Calculations on atomic carbon adsorbed on the Al–Rh-terminated (110) surface of RhAl (C coverage 1.3 atoms/nm², lowest-energy site) with RPBE on rescaled rev-vdW-DF2 geometries (remark: the same calculation in rev-vdW-DF2 missed its lab check on pure metals) yield an adsorption energy of carbon with respect to gaseous CH4 less 2 H2 (negative values are exothermic) of 3.30 eV.

Calculations on an O atom (bonded to 2 In, 1 Ga and 1 Zn; 3.86 Å from the defect) at an O vacancy holding two H (charge +2; as one H on metal and a hydroxyl; the missing O was bonded to 1 In, 1 Ga and 1 Zn; nearest metals Ga at 1.8 Å, In at 2.4 Å, Zn at 2.5 Å, Zn at 3.0 Å and Ga at 3.6 Å) in InGaZnO4 (amorphous) with HSE06 on r2SCAN geometries (remark: such values missed their lab check; a learned potential made the glass) yield a NQCC C_Q for ¹⁷O of 2.57 MHz.

Calculations on the gas-phase reaction Ir(acac)(CO)2 + H2 → IrH(CO)2 + Hacac (acac: acetylacetonato) with CCSD(T)//PBE0-D3(BJ) (remark: not checked against measurements; the saddle lies below the separated products; oxidative addition wasn't searched) yield a one-step enthalpic barrier at 298 K, measured from the isolated reactants of 135.9 kJ mol⁻¹.

Calculations on an isolated pair of neutral S and In atoms (lowest electronic state found, relative to the separate atoms) with scalar-relativistic LDA (remark: not checked against measurements; the basis may hold a barely bound electron too tightly) yield an E_int at R = 0.45 Å of 1927.3 eV.

With transition-state theory with Eckart tunneling on CCSD(T)//ωB97X-D3(BJ), we obtain for the protonolysis reaction RhCl(CO)2(g) + N2H4(g) → Rh(NH2NH)(CO)2(g) + HCl(g) (remark: the same calculation in ωB97M-V missed its lab check on rates; overstated, as the saddle lies below the reactants; the pair may be trapped as a complex; its basis overbinds saddles with such heavy atoms, so the barrier is probably too low) a log10 of the high-pressure-limit rate constant (cm³ molecule⁻¹ s⁻¹) at 100 °C of -9.4, a log10 of the high-pressure-limit rate constant (cm³ molecule⁻¹ s⁻¹) at 200 °C of -10.0, a log10 of the high-pressure-limit rate constant (cm³ molecule⁻¹ s⁻¹) at 300 °C of -10.9 and a log10 of the high-pressure-limit rate constant (cm³ molecule⁻¹ s⁻¹) at 400 °C of -11.6.

With HSE06 ΔSCF on r2SCAN geometries, we obtain for an O atom (neighbours Zn at 1.86 Å (which has 3 O), Zn at 1.90 Å (4 O), Zn at 1.94 Å (4 O); 3.28 Å from the defect) at an O vacancy (charge 0; the missing O was bonded to 1 In and 3 Zn; nearest metals In at 1.3 Å, Zn at 1.7 Å, Zn at 2.4 Å, Zn at 2.6 Å and Zn at 3.5 Å) in amorphous indium-zinc oxide (1:2 In:Zn) (remark: not checked against measurements; a learned potential made the glass) an O 1s core-level shift (CLS) from the mean O binding energy in the pristine film of -0.42 eV.

Calculations on the gas-phase reaction Te(iBu)2 → Te(iBu) + iBu with r2SCAN-D4//PBE0-D3(BJ) yield a bond strength as the dissociation enthalpy at T = 298 K of 197.5 kJ mol⁻¹.

Calculations on the removal of one surface atom as SiI(g) on Si0.5Ge0.5(100)-(2×1), one H on each dimer atom, with 4.9 H nm⁻² subsequently substituted by I (A = 1.23 nm² per surface cell) with RPBE//r2SCAN+rVV10 (remark: not checked against measurements; an upper bound; one random arrangement of the alloy) yield an energy of removal at the most favourable site found, using surface ligands where any are needed of 3.88 eV.

With B2GP-PLYP-D3(BJ)//ωB97X-D3(BJ), we obtain for the gas-phase ion-pair formation e⁻ + ZrCp(NH2)2 → ZrCp(NH2)⁺ + NH2⁻ + e⁻ (remark: not checked against measurements) a thermodynamic threshold energy at 0 K of 9.44 eV.

With LC-ωPBE-D3(BJ)/SMD//B3LYP-D4, we obtain for the splitting of GeF3-OSiH3 (model cluster for the oxide of SiGe) at its Ge–O bond with HF2⁻ as the etchant in aqueous medium (microsolvated by 3 extra waters, 1 mol/L etchant, associative route) (remark: this method missed its lab check) a Gibbs free energy barrier at 25 °C (largest rise from the reactants or any preceding minimum) of 48.8 kJ mol⁻¹ and a base-10 logarithm of the per-bond Eyring rate in s⁻¹ at 25 °C and an etchant concentration of 1 mol L⁻¹ of 4.2.

Calculations on an O atom (bonded to 3 In; 3.67 Å from the defect) at an O vacancy (charge 0; the missing O was bonded to 4 In; nearest metals In at 2.1 Å, In at 2.2 Å, In at 2.6 Å, In at 2.7 Å and Zn at 3.3 Å) in amorphous In-Zn oxide (In:Zn = 5:1) with DFT-r2SCAN (remark: such values missed their lab check; a learned potential made the glass; the structure isn't a minimum in HSE06) yield a NQCC C_Q for ¹⁷O of 5.42 MHz and a quadrupolar asymmetry parameter η_Q of 0.63.

Calculations on the etch reaction PdCl2(s) + TMEDA(g) → PdCl2(TMEDA)(g) (TMEDA = tetramethylethylenediamine) of bulk PdCl2 [Pnnm] with RPBE//r2SCAN+rVV10 (remark: only r2SCAN+rVV10 has a lab check's verdict) yield a total reaction energy per atom removed of -0.80 eV.

As measured, AlIr (Pm-3m) has a formation enthalpy of -185 kJ/mol, or -0.961 eV per atom (give or take 0.018, by direct synthesis calorimetry). Calculations on B2 AlIr with optB88-vdW//rev-vdW-DF2 yield a formation energy of -0.9 eV per atom.

Calculations on gaseous BHFCl (name: chlorofluoroborane) with ωB97X-D3(BJ) yield a B–H interatomic distance of 1.190 angstrom, a B–F interatomic distance of 1.318 angstrom, a B–Cl interatomic distance of 1.746 angstrom, a chlorine–boron–fluorine angle of 119 °, a chlorine–boron–hydrogen angle of 121 ° and a fluorine–boron–hydrogen angle of 120 °.

Calculations on the reaction C4H9S* + H2O → BuSH + OH* at a full inhibitor layer of butanethiol (bound by BuSH + OH* → C4H9S* + H2O; 2.7 per nm²) on amorphous TiO2 with 4.1 OH per nm² (1.46 nm² cell, gas at 10 Pa) with transition-state theory on rev-vdW-DF2//r2SCAN+rVV10 (remark: r2SCAN+rVV10 missed its lab check on layers' densities and losses; one patch of a glass that a learned potential made) yield an activation energy of the reaction from the adsorbed state, from the local Arrhenius slope at 250 °C of 0.51 eV, a base-10 logarithm of the unimolecular rate constant from the adsorbed state in s⁻¹ at 250 °C of 7.6, a log10 k_r (reverse reaction, k_r in s⁻¹) at 250 °C of 6.8, a −k_B d ln k_des/d(1/T) of the gaseous product at 250 °C of 0.75 eV, a log10 of the desorption rate constant of the gaseous product in s⁻¹ at 250 °C of 10.1 and a decadic logarithm of the reaction probability per incident molecule at 250 °C of -2.1.

With rev-vdW-DF2, we obtain for gaseous W(C20H30Si)H2 (C20H30Si has SMILES Cc1c(C)c(C)[c-]([Si](C)(C)[c-]2c(C)c(C)c(C)c2C)c1C) (from the crystal with space group P-1, 4 formula units per primitive cell) a net dipole moment of 0.76 D and a mean W-C bond length of 2.297 angstrom.

Calculations on Ga on Sn's site in rutile SnO2 [P42/mnm] (charge -1) with DFT-HSE06 yield a d_Ga–O (4 nearest O) of 2.02 angstrom, a radial force constant k_r between Ga and each of its 4 nearest O neighbours of 2.2 eV/Å², a distance from Ga to each of its 5th through 6th closest O neighbors of 2.02 angstrom and a bond-stretching force constant k between Ga and its 5th through 6th closest O atoms of 1.9 eV/Å².

With r2SCAN ΔSCF on HSE06+D3(BJ) geometries, we obtain for the mean line of the regular B atoms inside the h-BN in a stack of h-BN on monolayer MoS2 (remark: one small model of the interface) a core-level B 1s binding energy (from the valence band maximum of monolayer MoS2, calibrated to one measured line) of 189.01 eV.

With ωB97X-D3(BJ), we obtain for the transition structure for formation of SiHCl(CH3)2 and SiH2ClCH3 via gas-phase ligand exchange of SiH(CH3)3 with SiH2Cl2 (reaction path with 2S+1 = 1) an imaginary-mode wavenumber (magnitude) of 187 cm⁻¹, an interatomic distance of the additional Si···Si contact between the reactants of 2.88 angstrom, a Si–Si Mayer bond order (additional bond between the reactants) of 0.17 and a Hirshfeld charge of the first reactant fragment of 0.29 e.

With DFT-HSE06, we obtain for interstitial N in diamond cubic Si [Fd-3m] (in its lowest form at each charge) a lowest eigenvalue of the elastic dipole tensor in charge state +1, with the Fermi level at the VBM (positive for lattice expansion) of -8.4 eV, an intermediate principal value of the force dipole tensor (elastic dipole, positive for dilation of the crystal) in the +1 charge state, E_F at the valence band top of 6.0 eV and a largest principal value of the elastic dipole tensor in charge state +1 with the Fermi level at the VBM (positive for lattice expansion) of 13.5 eV.

With DFT-r2SCAN, we obtain for solute fluorine at the asymmetric Σ75 (3 -4 0)/(2 -11 10) interface between two body-centred cubic molybdenum grains misoriented by 52.2° (lowest-energy solute arrangement identified, 1.34 per nm²) a shortest fluorine-molybdenum distance of 2.11 angstrom, an average Bader charge of the F solute atoms of -0.81 e and a mean Voronoi volume of the fluorine solutes of 13.3 Å3.

With r2SCAN+rVV10, we obtain for the reaction O-H* + MoO2Br2 → O-MoO2Br* + HBr on hydroxylated m-ZrO2(-111) with 4.5 bridging OH/nm² (slab cell with a surface area of 1.33 nm²) a r(Mo–O) for the bond formed, product structure of 1.78 angstrom.

With B2GP-PLYP-D3(BJ)//ωB97X-D3(BJ), we obtain for the gas-phase dissociative ionization e⁻ + IrCp(CO)(OH2) → IrCp(CO) + H2O⁺ + 2 e⁻ (remark: not checked against measurements; a ground state's spin is unsure) a thermodynamic threshold energy at 0 K of 13.47 eV.

With ωB97M-V//r2SCAN+rVV10, we obtain for tricarbonyl(cycloheptatriene)molybdenum adsorbed on a full inhibitor layer of ethanol (bound by EtOH + OH* → C2H5O* + H2O; 5.4 per nm²) on a-Al2O3 slab with 7.2 surface OH per nm² (slab cell with a surface area of 1.11 nm²) (remark: not checked against measurements; one patch of a glass that a learned potential made; the slab has a lower form) an energy of molecular adsorption, with negative values meaning bound of -0.77 eV.